Calculations on GeSi3 (#156) (-1% biaxial strain in the (10-10) plane) with PET-OMat-S (machine-learned potential) (remark: without LO-TO splitting) yield a highest zone-center phonon frequency of 491 cm⁻¹. As measured, Si0.75Ge0.25 (diamond-type random alloy, Fd-3m) has a highest zone-centre phonon of 502 cm⁻¹ (film, 300 K, Raman scattering).

Calculations on 4H-Ag (P63/mmc) (+1.5% uniaxial strain along [1-100], other dimensions held) with SCC-DFTB (tight binding) (remark: without LO-TO splitting) yield a highest zone-center phonon frequency of 104 cm⁻¹.

With PET-MAD-S 1.6 (machine-learned potential), we obtain for Al7InP8 (#160) (remark: without LO-TO splitting) a highest zone-center phonon frequency of 478 cm⁻¹.

With r2SCAN, we obtain for Th2BiO2I (P4mm) (remark: doubtful: it relaxed to a cell whose proportions differ from the given one's by over 8%; without LO-TO splitting) a highest zone-center phonon frequency of 427 cm⁻¹.

Calculations on Cs3BrI2 (#123) (+1% biaxial strain in the (001) plane) with LDA (remark: without LO-TO splitting) yield a highest zone-center phonon frequency of 96 cm⁻¹.

With LDA, we obtain for cubic boron phosphide (remark: without LO-TO splitting) a highest zone-center phonon frequency of 820 cm⁻¹. Experiment gives it a highest zone-centre phonon of 794 cm⁻¹ (zinc blende, 300 K, Raman scattering).

With PBEsol, we obtain for NiPdTi2Si4 (#6) (remark: without LO-TO splitting) a highest zone-center phonon frequency of 463 cm⁻¹.

With r2SCAN, we obtain for LaAu2Si2 (I4/mmm) (remark: without LO-TO splitting) a highest zone-center phonon frequency of 416 cm⁻¹.

With PET-MAD-S 1.6 (machine-learned potential), we obtain for zincite (zinc(II) oxide) (+2% uniaxial strain along [11-20], other dimensions held) (remark: without LO-TO splitting) a highest zone-center phonon frequency of 529 cm⁻¹. Experimentally, unstrained ZnO (P63mc) has a highest zone-centre phonon of 551.7 cm⁻¹ (single crystal, 10 K, inelastic neutron scattering).

With PBEsol, we obtain for CuPt-ordered AlGaAs2 (#160) (at 2 GPa) (remark: without LO-TO splitting) a highest zone-center phonon frequency of 370 cm⁻¹.

With MACE-MPA-0 (machine-learned potential), we obtain for Fe2Pt3PdNi2 (Pmm2) (remark: without LO-TO splitting) a highest zone-center phonon frequency of 233 cm⁻¹.

With PET-MAD-S 1.6 (machine-learned potential), we obtain for Lu2ScTl9 (P-3m1) (remark: without LO-TO splitting) a highest zone-center phonon frequency of 132 cm⁻¹.